Calculations on Al3ScN4 (space group Amm2, orthorhombic) (under 5 GPa pressure) with r2SCAN yield a softest optical mode frequency at q = 0 (negative if unstable) of 176.4 1/cm, a mean phonon thermal conductivity κ_ph at a temperature of 300 K of 92.04 W m-1 K-1 and an average κ_L at 300 K (isotopically pure) of 92.11 W m-1 K-1.
Calculations on Cu2HgZrSe2Te2 (space group Fmm2) (+2% biaxial strain in the (100) plane) with PBEsol yield a volume per atom of 26.8 Å3/atom.
Calculations on Zn2Au2CaSr (space group P-3m1, trigonal) with BEEF-vdW yield a density of electronic states g(E) within roughly 0.2 eV on either side of the Fermi level of 0.583 states/eV per atom.
Calculations on AgIr2In3 (space group P4/mmm, tetragonal) (at the lattice parameters of Cd3Ir2Ag) with r2SCAN yield a softest optical mode frequency at q = 0 (negative if unstable) of 62.65 1/cm.
With r2SCAN, we obtain for Rb2SeF6 (space group Fm-3m, cubic) a volume per atom of 17.7 Å3/atom.
Calculations on K2HfTeO6 (space group Fm-3m) (+2.4% uniaxial strain along [001], other dimensions held) with PBEsol (remark: doubtful: two programs disagree under PBEsol) yield a static relative permittivity of 20.8.
With r2SCAN, we obtain for CsRbO (space group F-43m, cubic) an onset of the high-absorption region (α ≥ 10/μm) of 2.900 eV, an optical reflectance for 589 nm light of 13.69 %, a refractive index at 589 nm of 2.175, an extinction coefficient k at 589 nm of 0.000, a refractive index at 193 nm of 1.740 and an extinction coefficient k at 193 nm of 0.708.
Calculations on LaCaSe2 (space group P4/mmm, tetragonal) with r2SCAN yield a resistivity–mean free path product in the basal plane of 19.69 10⁻¹⁶ Ω m² and a ρλ along the c-axis of 23.09 10⁻¹⁶ Ω m².
With SevenNet-l3i5 (machine-learned potential), we obtain for Zn2NbSi (space group P4/mmm, tetragonal) (remark: doubtful: it relaxed to a cell whose proportions differ from the given one's by over 8%) a G_VRH of 47.05 GPa, an E_Hill of 127.3 GPa, an elastic stiffness constant C11 of 207.9 GPa, an elastic stiffness constant C12 of 150.8 GPa, an elastic stiffness constant C13 of 106.0 GPa and an elastic stiffness constant C33 of 179.8 GPa.
With r2SCAN, we obtain for GaZnHf2 (space group Fm-3m, cubic) a volume per atom of 17.9 Å3/atom.
As measured, GaN (P63mc) has a Poisson's ratio of 0.183 (298 K), a transverse speed of sound of 4.44 km/s (from the single-crystal elastic constants) and a Debye temperature of 600 K (298 K). As measured, GaN (wurtzite, P63mc) has a longitudinal speed of sound of 8 km/s. Calculations on GaN (space group Cmc21) with PBEsol yield an elastic stiffness constant C44 of 92.24 GPa, a highest Γ-point phonon frequency of the simulation cell of 677.9 1/cm, a ν_VRH of 0.259, an aggregate compressional wave velocity V_P of 7.372 km s⁻¹, an isotropic aggregate V_S of 4.204 km s⁻¹ and a Debye characteristic temperature from elastic data of 618.8 K.
With PET-OMAD-S (machine-learned potential), we obtain for AgBC4P3N (space group R3m, rhombohedral) (remark: doubtful: the cell and its end members may not have kept one structure) an energy of mixing ΔE_mix (reference states: AgBC4N4 and AgBC4P4, both in space group P-43m) of -22.11 meV/atom.
Calculations on SnBeLi2Se4 (space group I-4, tetragonal) with PBEsol yield an elastic stiffness constant C13 of 33.87 GPa, an elastic stiffness constant C33 of 52.61 GPa, an elastic stiffness constant C44 of 26.60 GPa, a ν_VRH of 0.304, an aggregate compressional wave velocity V_P of 3.829 km s⁻¹ and an isotropic aggregate V_S of 2.032 km s⁻¹.
With PBEsol, we obtain for HfSiGe2O8 (space group Cmm2, orthorhombic) a softest optical mode frequency at q = 0 (negative if unstable) of 76.02 1/cm, a relative permittivity ε_r (electronic contribution, averaged over directions) of 4.470, a mean phonon thermal conductivity κ_ph at a temperature of 300 K of 11.11 W m-1 K-1, an average κ_L at 300 K (isotopically pure) of 11.25 W m-1 K-1 and a directionally averaged long-wavelength refractive index of 2.114.
Calculations on BeBa3N2Se (space group P4/mmm, tetragonal) with HSE06 yield a formation energy of -0.92 eV per atom.
With r2SCAN, we obtain for AlTlPAs (space group Cm, monoclinic) a calculated smallest valence-to-conduction band gap at the same k-point of 0.546 eV.
Calculations on L12 GaPt3 (space group Pm-3m, cubic) with LAK yield a calculated band gap of 0.00 eV.
With PBEsol, we obtain for Ga2InAlAs3Sb (space group Amm2, orthorhombic) (+4.5% isotropic strain within the (001) plane) a softest optical mode frequency at q = 0 (negative if unstable) of 33.18 1/cm.
Calculations on NiVCaSb2 (space group F222, orthorhombic) with PBEsol+DMFT yield a long-time d-shell moment in the paramagnet (maximum over sites) of 1.794 Bohr magnetons and a largest equal-time local magnetic moment of any d shell of 2.577 Bohr magnetons.
Experiment gives unstrained PbTe (rocksalt, Fm-3m) a smallest direct gap of 0.32 eV (300 K, direct). With HSE06, we obtain for lead monotelluride (PbTe) (space group P63/mmc, hexagonal) (-0.8% [11-20] uniaxial strain) a calculated smallest valence-to-conduction band gap at the same k-point of 0.501 eV, an E_strain of 0.280 meV/atom and a longitudinal stress in uniaxial tension (+) or compression (−) of -0.313 GPa.
With r2SCAN, we obtain for Pb2Sb2O4BrCl (space group Amm2) (-1.6% uniaxial strain along [001]) a softest optical mode frequency at q = 0 (negative if unstable) of 56.89 1/cm, a relative permittivity ε_r (electronic contribution, averaged over directions) of 5.434 and a directionally averaged long-wavelength refractive index of 2.331.
With PBEsol, we obtain for germanium disulphide (GeS2) (space group Fdd2, orthorhombic) (under +4.5% shear between [001] and [010]) a calculated smallest valence-to-conduction band gap at the same k-point of 2.424 eV.
With r2SCAN, we obtain for Os2Ca2Si2C (space group C2/m, monoclinic) a calculated density of 7.209 g/cm^3, a nearest-neighbor distance averaged over all atoms of 2.254 angstrom, a unit-cell parameter a of 10.95 angstrom, a unit-cell parameter b of 4.078 angstrom, a unit cell dimension c of 7.119 angstrom and a ∠(a, c) of the conventional cell of 130.0 degrees.
With PBEsol, we obtain for Mg6GaSn (space group P4/mmm) a density of electronic states g(E) within roughly 0.2 eV on either side of the Fermi level of 0.435 states/eV per atom.
With HSE06, we obtain for NbTiPb2O6 (space group P4/mmm, tetragonal) (+1% isotropic strain within the (001) plane) a density of electronic states g(E) within roughly 0.2 eV on either side of the Fermi level of 0.209 states/eV per atom, an E_strain of 2.857 meV/atom and a half-trace of the in-plane stress tensor (compression negative) of 3.609 GPa.
Calculations on Bi4SOSe2Cl4 (space group Cm, monoclinic) (+3% [001] uniaxial strain) with r2SCAN+D3(BJ) yield a volume per atom of 27.5 Å3/atom.
With r2SCAN, we obtain for Cd2OS (space group P3m1, trigonal) (under 1.5 GPa pressure) a volume change of -1.887 %.
In experiments on unstrained ZnWO4 (wolframite, P2/c), the highest zone-centre phonon is 906.9 cm⁻¹ (highest Raman-active mode (Ag); infrared modes not listed, Raman spectroscopy). Calculations on zinc tungsten oxide (ZnWO4) (space group P2/c, monoclinic) (+1% [010] uniaxial strain) with PBEsol (remark: without LO-TO splitting) yield a maximum zone-center phonon frequency (no LO-TO splitting) of 878 1/cm.
With PBEsol, we obtain for CuAu-ordered GaAlN2 (space group P-4m2) (at 16 GPa) a unit-cell parameter a of 3.070 angstrom, a unit cell dimension c of 4.315 angstrom, a calculated density of 5.092 g/cm^3, a nearest-neighbor distance averaged over all atoms of 1.864 angstrom, a shortest Ga–X distance (X in the first shell) of 1.902 angstrom and a maximum distance from Ga to its first-shell neighbors of 1.902 angstrom.
With PET-MAD-S 1.6 (machine-learned potential), we obtain for Sc4ZnMgO8 (space group R3m, rhombohedral) (remark: without LO-TO splitting) a maximum zone-center phonon frequency (no LO-TO splitting) of 677 1/cm.
With PBEsol, we obtain for AlCdSbSe (space group R3m, rhombohedral) a formation energy of -0.37 eV per atom.
Calculations on NbHfTi2C4 (space group P4mm, tetragonal) with LDA yield a density of electronic states g(E) within roughly 0.2 eV on either side of the Fermi level of 0.246 states/eV per atom.